DFT results

rSCAN run on post-aragonite CaCO3 (Pmmn, No. 59), at 2 GPa finished: atomic volume = 10 Å³/atom [lab value: CaCO3 (R-3c) at ambient pressure: volume = 12.27 Å³/atom (diffraction)]